First-principles data

Crystal	Space group	Case	Method	Remark	Result	experimental value
HfSeTe	P3m1, trigonal	-	PBE+D3(BJ)	-	lattice constant a 3.792 Å; unit-cell parameter c 6.363 Å; mass per unit volume 8.069 g/cc; mean nearest-neighbour distance 2.734 Å; mean interlayer distance 6.363 Å	-
B20 CoGe	P213	neutral Ge vacancy, 32-atom cell	PBE	-	net μ$_{spin}$ per cell 4.003 μ_B; highest spin moment of any atom 0.468 μ_B	-
Y$_3$Al$_2$	P4$_2$/mnm, tetragonal	(100)-oriented surface, 16.5 Å film	PBE	-	specific surface energy 1.2 J m-2	-
Ti$_2$MnOs	Fm$\bar{3}$m, cubic	zinc incorporated on the manganese sublattice, 1 in 8	r2SCAN+rVV10	-	mean density of states in a window of roughly ±0.4 eV centred on E$_F$ 0.596 states/eV per atom; spin polarization around the Fermi energy -52.15 %; highest spin moment of any atom 1.450 μ_B	-
cubic K$_3$Sb	Fm$\bar{3}$m, cubic	(110)-oriented surface, 11.9 Å film	PBE	-	E$_{vac}$ − E$_{CBM}$ 2.3 eV	K3Sb (cubic, Fm-3m): electron affinity = 0.9 eV (p-type photocathode)
VTiO$_4$	Cmmm, orthorhombic	(010)-oriented surface, 6.5 Å film	PBE	-	highest spin moment of any atom 1.111 μ_B	-
vacancy-ordered double perovskite Rb$_2$TeCl$_6$	Fm$\bar{3}$m, cubic	(111)-oriented surface, 6.1 Å film	HSE06@PBE	-	theoretical energy gap 3.5 eV	bulk Rb2TeCl6 (Fm-3m): optical gap = 2.38 eV (300 K, diffuse reflectance)
D022-TiGa3	I4/mmm	(100) surface, 3.8 Å film	PBE	-	work function 4.1 eV	-
hexagonal Ta$_2$N	P$\bar{3}$1m, trigonal	antimony incorporated on the tantalum sublattice, 16.7% Sb	PBE	-	lattice constant a 5.475 Å; unit-cell parameter c 5.007 Å; mean dopant–neighbour distance over the 3 closest atoms 2.600 Å; change in cell volume per atom 6.087 %	-
ZnInAlO$_4$	R3m, rhombohedral	(11$\bar{2}$0)-oriented surface, 4.9 Å film	PBEsol	-	E$_{vac}$ − E$_{CBM}$ 4.4 eV	-
A-type Lu$_2$O$_3$	-	(0001)-oriented surface, 5.8 Å film	PBE	-	E$_{vac}$ − E$_{CBM}$ 3.0 eV	Lu2O3 (Ia-3): electron affinity = 2 eV
MgCdGa4O8	F-43m	neutral Ga vacancy, 28-atom cell	PBE	-	mean radial displacement of the defect's first coordination shell (positive outward) 0.228 Å; maximum host-atom displacement 0.280 Å	-
Cu$_3$In$_2$AlO$_6$	C2/m, monoclinic	-	PBEsol	-	Voigt–Reuss–Hill shear modulus 46.72 GPa; VRH Young's modulus 126.7 GPa; isotropic Poisson ratio (VRH) 0.356; aggregate compressional wave velocity V$_P$ 5.863 km s⁻¹; aggregate shear-wave velocity V$_S$ 2.775 km s⁻¹	-
ordered Mg$_{0.5}$Zn$_{0.5}$Se	R3m, rhombohedral	-	GLLB-SC	-	harmonic average of the effective mass of holes over crystal directions 0.394 m_e	-
monoclinic ZrO$_2$	P2$_1$/c, monoclinic	-	HSE06@PBE	-	theoretical largest eigenvalue gap in the neighborhood of the Fermi level 5.552 eV; theoretical ε(lowest unoccupied) − ε(highest occupied) 5.552 eV	band gap = 5.5 eV
Bi$_2$Te$_3$	R$\bar{3}$m, rhombohedral	ultrathin sheet, 1 layer	HSE03	-	theoretical energy gap 1.4 eV	Bi2Te3 (rhombohedral tetradymite, R-3m): band gap = 0.14 eV (film, 10 layers, 300 K, ARPES)
rhombohedral BiI$_3$	-	ultrathin sheet, 2 layers	LAK	-	valence band maximum below the vacuum level 6.6 eV	BiI3 (R-3): ionisation energy = 6 eV (film, ultraviolet photoelectron spectroscopy)
Sn2Ge2TeSe3	Pm	-	rev-vdW-DF2	-	ΔH$_f$ -0.3 eV per atom	-
ordered Zr$_{0.5}$Ti$_{0.5}$Si	Pmc2$_1$, orthorhombic	(010)-oriented surface, 15.4 Å film	LDA	-	mean density of states in a window of roughly ±0.2 eV centred on E$_F$ 0.620 states/eV per atom	-
ordered GaAs$_{0.8}$Sb$_{0.2}$	R3m, rhombohedral	(11$\bar{2}$0)-oriented surface, 8.3 Å film	PBE	-	theoretical smallest direct gap 1.008 eV	-
BaSnS$_2$	P2$_1$/c, monoclinic	-	LDA	-	volume per atom 27 Å³/atom	volume = 28.57 Å³/atom (diffraction)
Mo2SeTe3	P3m1	neutral Se-on-Mo antisite (next to 3 Se and 3 Te), 24-atom cell, from the pure elements	PBE	doubtful: it includes the strain energy of another functional's geometry	ΔE$_f$ 4.1 eV	-
Nb2CAs MAX phase	P63/mmc	neutral H interstitial, 32-atom cell, from the pure elements	AM05	doubtful: it includes the strain energy of another functional's geometry	ΔE$_f$ 1.2 eV	-
TaNb$_2$N$_3$	P$\bar{6}$m2, hexagonal	neutral vacancy on the niobium sublattice, under +1.5% of biaxial strain in the (0001) plane, 24-atom cell	r²SCAN	-	mean density of states in a window of roughly ±0.4 eV centred on E$_F$ 0.262 states/eV per atom	-